MgCr2Nb2S8 (Imm2) by DFT-r2SCAN → theoretical band gap 0.32 eV
Si(SO4)2 (C2/c) by r2SCAN+rVV10 → theoretical band gap 6.56 eV
YbMg2Bi2 (P-3m1) by DFT-HSE06 → theoretical band gap 0.81 eV [measured: band gap 0.3 eV (powder, thermal gap from Arrhenius fit of intrinsic resistivity)]
ZnAlAsS (R3m) by DFT-HSE06 → theoretical band gap 2.27 eV
Mg2HgCdSe4 (I-42m) by G0W0 with spin-orbit coupling → theoretical band gap 2.28 eV
Ag3SbSe4 (Pmn2_1) by DFT-HSE06 → theoretical band gap 0.87 eV
Zn2Sn2SbP3 (C2) by DFT-HSE06 → theoretical band gap 1.06 eV
BaFe2O4 (Cmc21) by DFT-r2SCAN → theoretical band gap 2.70 eV
Ca12Be17O29 (F-43m) by DFT-r2SCAN → theoretical band gap 4.05 eV
PbCu6O2(SeO3)2Cl5 (C2/m) by r2SCAN+U → theoretical band gap 1.25 eV
Y7In3N2 (Cmmm) by DFT-PBEsol → theoretical band gap 0.00 eV
MgHgTe2 (R3m) by DD-RSH-CAM with spin-orbit coupling → theoretical band gap 1.05 eV
ScZr7 (P-6m2) by DFT-r2SCAN → theoretical band gap 0.00 eV
barite-type BaCrO4 by HSE06 with spin-orbit coupling → theoretical band gap 4.39 eV [measured: band gap 2.63 eV (powder, UV-visible diffuse reflectance)]
Sr3TaSb3O (Pnma) by r2SCAN+rVV10 → theoretical band gap 1.16 eV
NaY(SeO3)2 (Pna2_1) by DFT-HSE06 → theoretical band gap 5.69 eV